First-principles data

1. Rb$_2$CuCl$_4$ (rubidium tetrachlorocuprate) [Cmce]: SevenNet-0 (machine-learned potential) average volume per atom 29.7 Å3/atom; vs lab value: volume = 28.70 Å³/atom (diffraction)
2. ordered Sc$_{0.5}$In$_{0.5}$N [P3m1]: PBE lowest zone-center optical phonon frequency (negative if imaginary) 120.1 cm⁻¹, orientationally averaged electronic relative permittivity ε$_r$,∞ 6.951, polarization-averaged long-wavelength refractive index 2.636
3. Li5Cl4Br [I4/mmm], at 8 GPa: PBEsol (remark: without LO-TO splitting) highest Γ-point phonon frequency 434 cm⁻¹; vs lab value: LiBr0.2Cl0.8 (alloy, Fm-3m): highest zone-centre phonon = 189 cm⁻¹ (film, 295 K, far-infrared transmission minimum)
4. OsZr [Pm$\bar{3}$m]: revPBE calculated band gap 0.00 eV; vs lab value: band gap = 0 eV (a metal, no gap)
5. ordered Mg$_{0.25}$Zn$_{0.75}$Te [Amm2], -0.75% isotropic strain within the (001) plane: PET-OMat-S (machine-learned potential) ΔE vs. the undeformed cell 0.533 meV per atom, average in-plane stress (tensile positive) -0.372 GPa
6. NaNbS$_2$ [P6$_3$/mmc], -1.5% isotropic strain within the (0001) plane: PET-MAD-S 1.6 (machine-learned potential) average volume per atom 17.5 Å3/atom; vs lab value: unstrained NaNbS2 (P63/mmc): volume = 17.81 Å³/atom (diffraction)
7. AgCuCoSn [F-43m]: WC average volume per atom 14.9 Å3/atom
8. ordered Sn$_{1.5}$Ge$_{0.5}$SiN$_4$ [Pm], +2% isotropic strain within the (001) plane: PET-MAD-S 1.6 (machine-learned potential) average volume per atom 14.0 Å3/atom
9. Na$_2$PtO$_2$ [Immm], +1.5% axial strain along [001] at fixed cross-section: PBE mean nearest-neighbor separation 2.185 Å, shortest O–neighbor distance in the first coordination shell 2.073 Å, longest O–X distance (X = first-shell neighbor) 2.073 Å
10. FeCl$_3$ (ferric chloride), 2D slab: LDA IP 6.97 eV
11. SnWO$_5$ [Pmm2]: PET-OMat-S (machine-learned potential) (remark: doubtful: it relaxed to a cell whose proportions differ from the given one's by over 8%; without LO-TO splitting) highest Γ-point phonon frequency 868 cm⁻¹
12. bcc copper: LDA average volume per atom 11.0 Å3/atom; vs lab value: Cu (Fm-3m): volume = 11.50 Å³/atom (diffraction)
13. Nb$_2$CN [Imm2]: PET-OMAD-S (machine-learned potential) ΔE relative to the P4/nmm configuration -2.724 meV per atom
14. La$_2$ScAlO$_6$ [C2/m], +3% isotropic strain within the (100) plane: MACE-MPA-0 (machine-learned potential) ΔE vs. the undeformed cell 22.22 meV per atom, average in-plane stress (tensile positive) 9.325 GPa
15. ordered Sr$_{0.5}$Ca$_{0.5}$S$_{0.5}$Te$_{0.5}$ [R3m], -2% [0001] uniaxial strain: PBE unit-cell edge length a 4.410 Å, lattice parameter c 21.28 Å, mass density 3.993 g/cm3, mean nearest-neighbor separation 3.032 Å, shortest S–neighbor distance in the first coordination shell 2.971 Å, longest S–X distance (X = first-shell neighbor) 3.045 Å
16. ordered Hf$_{0.75}$Zr$_{0.25}$S$_2$ [P$\bar{4}$2m]: r2SCAN average volume per atom 20.3 Å3/atom
17. alpha-PbO [P4/nmm], -1.5% biaxial strain in the (001) plane, other dimensions held: LDA calculated lowest direct bandgap 1.980 eV; vs lab value: unstrained PbO (P4/nmm): smallest direct gap = 2.84 eV (300 K, optical absorption)
18. SrTiO$_3$ (STO) [Imma]: rev-vdW-DF2 average volume per atom 12.1 Å3/atom; vs lab value: SrTiO3 (Pm-3m): volume = 11.91 Å³/atom (diffraction)
19. Ge$_5$Si$_2$C [P3m1]: PBEsol average volume per atom 19.1 Å3/atom
20. ordered In$_{0.5}$Ga$_{0.5}$As [P1]: PET-OMAD-S (machine-learned potential) ΔE relative to the C2 configuration 0.329 meV per atom
21. Rb$_2$VCS [P$\bar{6}$m2]: r2SCAN net magnetization 0.31 μ_B/atom
22. SrAgOF [P4/nmm], at 2 GPa: revPBE calculated lowest direct bandgap 0.470 eV
23. Pd$_2$AuAg [Fm$\bar{3}$m]: vdW-DF-cx (remark: doubtful) N(E) within ~0.2 eV of E$_F$ 0.490 states/eV per atom, average Fermi velocity 3.423 10⁵ m/s
24. ordered In$_{0.6}$Al$_{0.4}$As$_{0.4}$Sb$_{0.6}$ [Imm2], +4.5% [010]/[100] shear strain: PBE mean nearest-neighbor separation 2.686 Å, shortest As–neighbor distance in the first coordination shell 2.568 Å, longest As–X distance (X = first-shell neighbor) 2.710 Å
25. CoPtNi$_2$Al$_4$ [I4/mmm], -1% isotropic strain within the (001) plane: PBE average volume per atom 12.7 Å3/atom
26. HfIr$_3$ [Pm$\bar{3}$m]: revPBE N(E) within ~0.2 eV of E$_F$ 0.717 states/eV per atom, average Fermi velocity 4.813 10⁵ m/s
27. CdSc$_2$SnO$_6$ [P$\bar{6}$m2]: LDA average volume per atom 12.8 Å3/atom
28. Cu3Au-type PdCu$_3$, -2% isotropic strain within the (001) plane: LDA (remark: doubtful) average Fermi velocity 7.162 10⁵ m/s
29. Ta$_2$PdS$_6$ [C2/m], +3% [010] uniaxial strain: PBE+D3(BJ) unit-cell edge length a 11.49 Å, b lattice parameter 3.343 Å, lattice parameter c 9.794 Å, mass density 6.418 g/cm3, mean nearest-neighbor separation 2.406 Å, shortest Ta–neighbor distance in the first coordination shell 2.492 Å; vs lab value: Ta2PdS6 (C2/m): a = 11.787, b = 3.272, c = 9.971 Å (diffraction, on the paper's own axes)
30. MnFeGe [P6$_3$/mmc]: LDA net magnetization 0.95 μ_B/atom
31. CrN (chromium nitride) [I4/mmm], +1.2% isotropic strain within the (100) plane: PBEsol largest on-site spin moment 2.176 Bohr magnetons, ΔE vs. the undeformed cell 3.787 meV per atom, average in-plane stress (tensile positive) 6.203 GPa; vs lab value: unstrained CrN (orthorhombic, Pnma): ordered moment = 2.4 μB (for Cr)
32. ordered Sn$_{0.2}$Ge$_{0.8}$ [R3m]: PBE formation energy from the elements 0.04 eV/atom